First-principles data

[HSE] Pt7I8Br6 (space group Cmce): computed direct gap Eg^dir = 0.58 eV, computed band gap including spin-orbit coupling = 0.54 eV
[r²SCAN] Ru₂ZrGe (space group Fm-3m): density = 9.98 g/cm3, energy relative to the most stable decomposition products = -21 meV per atom, cohesion energy = 6.20 eV per atom
[Boltzmann equation in PET-MAD, on a structure that the potential relaxed and DFT didn't] Na₃AlAs₂ (space group Ibam), temperature: 300: relative coherence contribution to the lattice thermal conductivity at 300 K (BTE, machine-learned potential) = 18.55 %, four-phonon scattering rate normalized to the total rate for heat-carrying phonons at 300 K (BTE with MLP force constants) = 15.1 %, thermal-conductivity-weighted median phonon mean free path at 300 K from the BTE with a machine-learning interatomic potential = 5.8 nm, lattice thermal conductivity along the a axis at 300 K from the Boltzmann transport equation with a machine learning interatomic potential = 1.11 W m-1 K-1, phononic thermal conductivity κph parallel to the crystallographic b axis at 300 K from the BTE with a machine learning potential (MLP) = 1.05 W m-1 K-1, κL along c at 300 K (MLIP-BTE) = 1.42 W m-1 K-1
[r²SCAN+U] TiNbO₄ (space group P-1): net magnetization = 0.0 μB per atom
[r²SCAN] Fe3O5 (space group Cmcm): incompressibility = 172 GPa
[phonons at Γ and the response to a field (r²SCAN)] BaTaNbSe₄ (space group Pbcm), temperature: 600, bands: hse06, carriers: holes, doping: 19: DC dielectric constant specified in the AMSET settings = 14.8, effective polar-optical-phonon (POP) energy = 15 meV
[r²SCAN] Li₂La₂Pr₄Ga (space group I4/mmm) (remark: 4f moments left out): highest magnetic moment on any atom = 0.15 μ_B, magnetic polarization J = 0.00 T, absolute value of the spin polarization at EF = 0.00 %
[r²SCAN] (111) Ca₄Pd₃Ag surface (space group Im-3m): γ_surf = 0.8 J m⁻²
[r²SCAN] Mg₂ZnGa₄ (space group I4/mmm): photon-energy span of the hyperbolic band = 0.00 eV, CIE 1976 a,b chroma = 3, lightness in CIE L*a*b* colour space = 86, redness (a*) = -2, CIE b* = -2, minimum plasma frequency over polarization directions = 5.17 eV
[r²SCAN] (210) Cs₂HgPdF₆ surface (space group Fm-3m): γ_surf = 0.4 J m⁻²
[r²SCAN] Pb₆ZrO₈ (space group I4/mmm): ΔHf = -1.7 eV per atom
[GGA-PBEsol] Li₂BaSiS₄ (space group I-42m): ΔHf = -1.4 eV per atom
[r²SCAN+rVV10] CsRbMgGeTe₄ (space group C2): ΔHf = -0.8 eV per atom
[r²SCANh] orthorhombic magnesium silicon nitride (space group Pna2₁): computed energy band gap = 5.6 eV [measured: band gap 5.6 eV (wurtzite-type superstructure, orthorhombic, powder, X-ray absorption and emission spectroscopy)]
[Boltzmann equation in PET-MAD, on a structure that the potential relaxed and DFT didn't] Ba₃Si₄S (space group I4/mcm), temperature: 300: average lattice thermal conductivity at 300 K from the Boltzmann transport equation with a machine-learned potential = 1.86 W m-1 K-1, lattice thermal conductivity (LTC) along the highest-LTC direction, MLFF-based BTE, 300 K = 1.93 W m-1 K-1, κL along the lowest-κ direction at 300 K (MLIP, BTE) = 1.83 W m-1 K-1, κph anisotropy ratio (max/min, 300 K, MLFF + BTE) = 1.06, mean phonon thermal conductivity κph at 300 K for isotopically pure material (Boltzmann transport, machine-learned force field) = 1.88 W m-1 K-1, average fractional linewidth Γ/ω at T = 300 K from the phonon BTE with an ML potential = 2.39 %
[strained cells' levels (r²SCAN, without spin-orbit coupling)] KMgBi (space group P4/nmm), temperature: 900, bands: hse06, carriers: holes, doping: 19: deformation potential E_def of the valence band = 2.7 eV
[r²SCAN+rVV10] B₂P₂H₁₀ (space group P1): computed energy band gap = 5.6 eV
[r²SCAN] CaHg₃Ti₄O₁₂ (space group Im-3): net magnetization = 0.0 μB per atom
[r²SCANh] CsHf₆O₂(CN₂)₃F₁₅ (space group Cm): computed energy band gap = 4.7 eV
[B3LYP] Na₂ZrS₃ (space group C2/m): computed direct gap Eg^dir = 3.30 eV, density = 2.96 g/cm3, energy relative to the most stable decomposition products = -115 meV per atom
[r²SCAN] YAlTeO6 (space group P312), (11-22) surface: γ_surf = 1.5 J m⁻²
[r²SCAN+rVV10] (010) GaAlS₃ surface (space group Cm): γ_surf = 0.7 J m⁻²
[perturbation theory (r²SCAN)] Cs₂LiBi (space group P6₃/mmc), temperature: 600, bands: hse06, carriers: holes, doping: 19: ε∞ used in AMSET = 6.9
[Boltzmann equation in PET-MAD, on a structure that the potential relaxed and DFT didn't] Cs₃CdGaSe₄ (space group P2₁2₁2₁), temperature: 300: relative coherence contribution to the lattice thermal conductivity at 300 K (BTE, machine-learned potential) = 63.19 %, four-phonon scattering rate normalized to the total rate for heat-carrying phonons at 300 K (BTE with MLP force constants) = 16.5 %, thermal-conductivity-weighted median phonon mean free path at 300 K from the BTE with a machine-learning interatomic potential = 1.8 nm, lattice thermal conductivity along the a axis at 300 K from the Boltzmann transport equation with a machine learning interatomic potential = 0.16 W m-1 K-1, phononic thermal conductivity κph parallel to the crystallographic b axis at 300 K from the BTE with a machine learning potential (MLP) = 0.32 W m-1 K-1, κL along c at 300 K (MLIP-BTE) = 0.18 W m-1 K-1